Measurements on MnSnO3 (R-3) at ambient pressure find a volume of 12.02 Å³/atom (diffraction). Calculations on ilmenite-type manganese metastannate (at 6 GPa) with rigid-ion Morse (force field) yield a volume of 11.7 Å3/atom. With PBEsol, we obtain for Si2GeSn [P-4m2] (+1% biaxial strain in the (001) plane) a strain energy per atom of 1.679 meV per atom and a mean in-plane stress (negative in compression) of 1.163 GPa. Calculations on CuZnSe2 [R3m] (+1% biaxial strain in the (0001) plane) with PBE yield a density of states N(E) averaged over approximately EF ± 0.2 eV of 0.541 states/eV per atom, an average Fermi velocity of 4.158 10⁵ m/s, a strain energy per atom of 1.440 meV per atom and a mean in-plane stress (negative in compression) of 1.052 GPa. With r²SCAN, we obtain for AuInTe2 [P3m1] a density of states N(E) averaged over approximately EF ± 0.2 eV of 0.194 states/eV per atom. With PET-OMat-S (machine-learned potential), we obtain for YBaCuMnO5 [P4mm] an elastic constant C44 of 47.02 GPa. Calculations on ZrTi2TaVN5 [Imm2] with LDA yield a density of states N(E) averaged over approximately EF ± 0.2 eV of 0.578 states/eV per atom, a near-EF spin polarization of 2.27 % and a largest atomic spin magnetic moment of 0.093 Bohr magnetons. As measured, unstrained RuSi0.5Ge0.5 (alloy, P213) has a band gap of 0.2 eV (electrical transport). With HSE06@PBE, we obtain for Ru2GeSi [P21] (-0.8% uniaxial strain along [001]) (remark: doubtful: the step to a band edge, which was taken from another method's bands, may not hold here) a computed direct band gap of 0.318 eV. With r²SCAN, we obtain for fluorite ceric oxide (+4.5% uniaxial strain along [111], other dimensions held) a strain energy per atom of 18.19 meV per atom and a uniaxial normal stress (compression negative) of 9.627 GPa. Calculations on ZnGeCS [Pmm2] with r²SCAN (remark: without LO-TO splitting) yield an ω_max(Γ) of 724 1/cm. With WC, we obtain for GeSiO4 [P-421m] (+0.5% uniaxial strain along [001]) a computed band-gap energy of 2.89 eV. Calculations on Ta2B [I4/mcm] with PBE yield a density of states N(E) averaged over approximately EF ± 0.2 eV of 0.470 states/eV per atom. With PBE, we obtain for SbAuNAs [R3m] (at 3 GPa) a N(EF) of 0.325 states/eV per atom and an average Fermi velocity of 4.883 10⁵ m/s.